K2TeO4 (Pnma): theory against experiment

### Volume
| source | value | notes |
|---|---|---|
| lab | 18.52 Å³/atom | diffraction |
| DFT-r2SCAN | 19.37 Å³/atom | calculated |